Simulation summary

Calculations on NiCo4Fe5 (space group P4/mmm) ((001) plane strained biaxially by +1%) with DFT (PBEsol) yield a volume of 11.0 Å³/atom.
Calculations on Cd2SeTe (space group P3m1) with DFT (PBEsol) yield a volume of 31.3 Å³/atom.
With PET-OMat-S (machine-learned potential), we obtain for Mn2Ag2AsSb (space group P4mm) a volume of 18.8 Å³/atom.
Calculations on ZnAg (space group P4/mmm) with DFT (PBE) yield a volume of 16.1 Å³/atom. As measured, ZnAg (Pm-3m) has a volume of 15.72 Å³/atom (diffraction).